compound & symmetry & theory & remark & result & measured \\
\hline
VRbCsS$_3$ & C2/m & r2SCAN+rVV10 & - & highest lattice vibrational frequency 517 1/cm; frequency of the highest longitudinal optical (LO) mode at the Γ point 517 1/cm; mean phonon frequency 180 1/cm; equivalent Debye temperature for the first phonon frequency moment 346 K; widest phononic band gap 99 1/cm; zero-point energy 33.5 meV atom⁻¹ & - \\
Ba$_4$B$_2$ON$_4$ & Cmce & r²SCAN & - & highest lattice vibrational frequency 1746 1/cm; frequency of the highest longitudinal optical (LO) mode at the Γ point 1746 1/cm; mean phonon frequency 359 1/cm; equivalent Debye temperature for the first phonon frequency moment 690 K; widest phononic band gap 642 1/cm; zero-point energy 66.8 meV atom⁻¹ & - \\
MgSiF6 & R-3 & r²SCAN & - & highest lattice vibrational frequency 863 1/cm; frequency of the highest longitudinal optical (LO) mode at the Γ point 863 1/cm; mean phonon frequency 392 1/cm; equivalent Debye temperature for the first phonon frequency moment 751 K; widest phononic band gap 109 1/cm; zero-point energy 72.8 meV atom⁻¹ & - \\
Ba2CuTeO6 & P-1 & r²SCAN & - & highest lattice vibrational frequency 707 1/cm; frequency of the highest longitudinal optical (LO) mode at the Γ point 707 1/cm; mean phonon frequency 301 1/cm; equivalent Debye temperature for the first phonon frequency moment 577 K; widest phononic band gap 64 1/cm; zero-point energy 56.0 meV atom⁻¹ & - \\
Ba$_6$Rb$_2$Sb$_5$HO & I4/mcm & r2SCAN+rVV10 & - & highest lattice vibrational frequency 988 1/cm; frequency of the highest longitudinal optical (LO) mode at the Γ point 988 1/cm; mean phonon frequency 129 1/cm; equivalent Debye temperature for the first phonon frequency moment 247 K; widest phononic band gap 492 1/cm; zero-point energy 24.0 meV atom⁻¹ & - \\
RbNH2SO3 & Pbca & r²SCAN & - & highest lattice vibrational frequency 3448 1/cm; frequency of the highest longitudinal optical (LO) mode at the Γ point 3448 1/cm; mean phonon frequency 783 1/cm; equivalent Debye temperature for the first phonon frequency moment 1501 K; widest phononic band gap 1731 1/cm; zero-point energy 145.6 meV atom⁻¹ & - \\
Al$_2$K$_2$Sb$_2$O$_7$ & P$\bar{3}$m1 & r²SCAN & - & highest lattice vibrational frequency 1021 1/cm; frequency of the highest longitudinal optical (LO) mode at the Γ point 1021 1/cm; mean phonon frequency 356 1/cm; equivalent Debye temperature for the first phonon frequency moment 683 K; widest phononic band gap 140 1/cm; zero-point energy 66.2 meV atom⁻¹ & - \\
PbTeF6 & P21/c & r²SCAN & - & highest lattice vibrational frequency 630 1/cm; frequency of the highest longitudinal optical (LO) mode at the Γ point 630 1/cm; mean phonon frequency 230 1/cm; equivalent Debye temperature for the first phonon frequency moment 441 K; widest phononic band gap 44 1/cm; zero-point energy 42.8 meV atom⁻¹ & - \\
Zn$_4$RbAs$_3$ & P4/mmm & r²SCAN & may be too low, without LO-TO splitting & highest lattice vibrational frequency 237 1/cm & - \\
FrLaF4 & Pnma & r²SCAN & - & highest lattice vibrational frequency 407 1/cm; frequency of the highest longitudinal optical (LO) mode at the Γ point 407 1/cm; mean phonon frequency 189 1/cm; equivalent Debye temperature for the first phonon frequency moment 362 K; widest phononic band gap 0 1/cm; zero-point energy 35.1 meV atom⁻¹ & - \\
In$_2$BiSe$_4$I & Pnma & r2SCAN+rVV10 & - & highest lattice vibrational frequency 225 1/cm; frequency of the highest longitudinal optical (LO) mode at the Γ point 225 1/cm; mean phonon frequency 116 1/cm; equivalent Debye temperature for the first phonon frequency moment 222 K; widest phononic band gap 0 1/cm; zero-point energy 21.5 meV atom⁻¹ & - \\
FrBr$_2$ & I4/mmm & r2SCAN+rVV10 & - & highest lattice vibrational frequency 218 1/cm; mean phonon frequency 70 1/cm; equivalent Debye temperature for the first phonon frequency moment 134 K; widest phononic band gap 70 1/cm; zero-point energy 13.0 meV atom⁻¹; heat capacity per unit mass at constant volume and 298 K 0.193 J g⁻¹ K⁻¹ & - \\
Al$_2$CoCl$_8$ & C2/c & r2SCAN+U+rVV10 & - & highest lattice vibrational frequency 575 1/cm; frequency of the highest longitudinal optical (LO) mode at the Γ point 575 1/cm; mean phonon frequency 212 1/cm; equivalent Debye temperature for the first phonon frequency moment 406 K; widest phononic band gap 87 1/cm; zero-point energy 39.4 meV atom⁻¹ & - \\
LiInO2 & I41/amd & r²SCAN & - & highest lattice vibrational frequency 672 1/cm; frequency of the highest longitudinal optical (LO) mode at the Γ point 672 1/cm; mean phonon frequency 310 1/cm; equivalent Debye temperature for the first phonon frequency moment 595 K; widest phononic band gap 0 1/cm; zero-point energy 57.7 meV atom⁻¹ & - \\
SrBi$_2$O$_6$Te & R3 & r²SCAN & - & highest lattice vibrational frequency 718 1/cm; frequency of the highest longitudinal optical (LO) mode at the Γ point 718 1/cm; mean phonon frequency 257 1/cm; equivalent Debye temperature for the first phonon frequency moment 493 K; widest phononic band gap 40 1/cm; zero-point energy 47.8 meV atom⁻¹ & - \\
NbVO4 & P2/c & r2SCAN+U & - & highest lattice vibrational frequency 819 1/cm; frequency of the highest longitudinal optical (LO) mode at the Γ point 806 1/cm; mean phonon frequency 384 1/cm; equivalent Debye temperature for the first phonon frequency moment 737 K; widest phononic band gap 0 1/cm; zero-point energy 71.4 meV atom⁻¹ & - \\
InScO$_3$ & P6$_3$/mmc & r²SCAN & - & highest lattice vibrational frequency 734 1/cm; frequency of the highest longitudinal optical (LO) mode at the Γ point 734 1/cm; mean phonon frequency 344 1/cm; equivalent Debye temperature for the first phonon frequency moment 660 K; widest phononic band gap 0 1/cm; zero-point energy 64.0 meV atom⁻¹ & - \\
ordered AgIn$_{0.5}$Ga$_{0.5}$TeSe & C2 & r2SCAN+rVV10 & - & highest lattice vibrational frequency 241 1/cm; frequency of the highest longitudinal optical (LO) mode at the Γ point 241 1/cm; mean phonon frequency 119 1/cm; equivalent Debye temperature for the first phonon frequency moment 228 K; widest phononic band gap 8 1/cm; zero-point energy 22.1 meV atom⁻¹ & - \\
cotunnite HfO$_2$ & Pnma & r²SCAN & - & highest lattice vibrational frequency 708 1/cm; mean phonon frequency 376 1/cm; equivalent Debye temperature for the first phonon frequency moment 722 K; widest phononic band gap 0 1/cm; zero-point energy 70.0 meV atom⁻¹; heat capacity per unit mass at constant volume and 298 K 0.264 J g⁻¹ K⁻¹ & HfO2 (P21/c): Debye temperature 484 K (polycrystal, from elastic constants, from sonic-resonance elastic moduli) \\
wurtzite AlN & P63mc & r²SCAN & - & highest lattice vibrational frequency 924 1/cm; frequency of the highest longitudinal optical (LO) mode at the Γ point 924 1/cm; mean phonon frequency 532 1/cm; equivalent Debye temperature for the first phonon frequency moment 1021 K; widest phononic band gap 42 1/cm; zero-point energy 98.9 meV atom⁻¹ & zone-centre LO phonon 890 cm⁻¹ (hexagonal, single crystal, A1, infrared spectroscopy), Debye temperature 1150 K (298 K) \\
BaAsF$_5$ & P$\bar{1}$ & r²SCAN & - & highest lattice vibrational frequency 644 1/cm; frequency of the highest longitudinal optical (LO) mode at the Γ point 641 1/cm; mean phonon frequency 232 1/cm; equivalent Debye temperature for the first phonon frequency moment 446 K; widest phononic band gap 115 1/cm; zero-point energy 43.2 meV atom⁻¹ & - \\
OsGd$_3$O$_7$ & Amm2 & r²SCAN & - & highest lattice vibrational frequency 843 1/cm; mean phonon frequency 315 1/cm; equivalent Debye temperature for the first phonon frequency moment 604 K; widest phononic band gap 0 1/cm; zero-point energy 58.6 meV atom⁻¹; heat capacity per unit mass at constant volume and 298 K 0.284 J g⁻¹ K⁻¹ & - \\
TaInPdO$_6$ & P4$_2$nm & r²SCAN & - & highest lattice vibrational frequency 806 1/cm; mean phonon frequency 375 1/cm; equivalent Debye temperature for the first phonon frequency moment 719 K; widest phononic band gap 54 1/cm; zero-point energy 69.7 meV atom⁻¹; heat capacity per unit mass at constant volume and 298 K 0.337 J g⁻¹ K⁻¹ & - \\
Heusler SnPd$_2$Y & - & r²SCAN & - & highest lattice vibrational frequency 185 1/cm; mean phonon frequency 101 1/cm; equivalent Debye temperature for the first phonon frequency moment 194 K; widest phononic band gap 34 1/cm; zero-point energy 18.8 meV atom⁻¹; heat capacity per unit mass at constant volume and 298 K 0.232 J g⁻¹ K⁻¹ & Debye temperature 210 K (cubic L21 Heusler, ceramic, calorimetric, relaxation calorimetry) \\
Sr2SiSe4 & Ama2 & r2SCAN+rVV10 & - & highest lattice vibrational frequency 435 1/cm; frequency of the highest longitudinal optical (LO) mode at the Γ point 435 1/cm; mean phonon frequency 160 1/cm; equivalent Debye temperature for the first phonon frequency moment 307 K; widest phononic band gap 175 1/cm; zero-point energy 29.8 meV atom⁻¹ & - \\
WMo2Te4S2 & P3m1 & r2SCAN+rVV10 & has imaginary modes; may be too low, without LO-TO splitting & highest lattice vibrational frequency 406 1/cm & - \\
C$_6$H$_4$N$_{10}$S$_2$Zn & C2/c & r2SCAN+rVV10 & - & highest lattice vibrational frequency 3267 1/cm; frequency of the highest longitudinal optical (LO) mode at the Γ point 3267 1/cm; mean phonon frequency 839 1/cm; equivalent Debye temperature for the first phonon frequency moment 1610 K; widest phononic band gap 1046 1/cm; zero-point energy 156.0 meV atom⁻¹ & - \\
Ag$_3$NSeO$_3$ & R3c & r²SCAN & - & highest lattice vibrational frequency 794 1/cm; frequency of the highest longitudinal optical (LO) mode at the Γ point 794 1/cm; mean phonon frequency 290 1/cm; equivalent Debye temperature for the first phonon frequency moment 556 K; widest phononic band gap 216 1/cm; zero-point energy 53.9 meV atom⁻¹ & - \\
In$_2$NiCa & Cmcm & r²SCAN & - & highest lattice vibrational frequency 198 1/cm; mean phonon frequency 130 1/cm; equivalent Debye temperature for the first phonon frequency moment 249 K; widest phononic band gap 0 1/cm; zero-point energy 24.2 meV atom⁻¹; heat capacity per unit mass at constant volume and 298 K 0.293 J g⁻¹ K⁻¹ & - \\
CmCl$_3$ & P6$_3$/m & r²SCAN & - & highest lattice vibrational frequency 263 1/cm; mean phonon frequency 156 1/cm; equivalent Debye temperature for the first phonon frequency moment 299 K; widest phononic band gap 17 1/cm; zero-point energy 29.0 meV atom⁻¹; heat capacity per unit mass at constant volume and 298 K 0.267 J g⁻¹ K⁻¹ & - \\
V$_2$SnSrO$_8$ & C2/c & r²SCAN & - & highest lattice vibrational frequency 1000 1/cm; frequency of the highest longitudinal optical (LO) mode at the Γ point 1000 1/cm; mean phonon frequency 391 1/cm; equivalent Debye temperature for the first phonon frequency moment 751 K; widest phononic band gap 193 1/cm; zero-point energy 72.8 meV atom⁻¹ & - \\
Rh$_6$MgAs$_4$ & P$\bar{6}$m2 & r²SCAN & - & highest lattice vibrational frequency 288 1/cm; mean phonon frequency 164 1/cm; equivalent Debye temperature for the first phonon frequency moment 315 K; widest phononic band gap 9 1/cm; zero-point energy 30.5 meV atom⁻¹; heat capacity per unit mass at constant volume and 298 K 0.275 J g⁻¹ K⁻¹ & - \\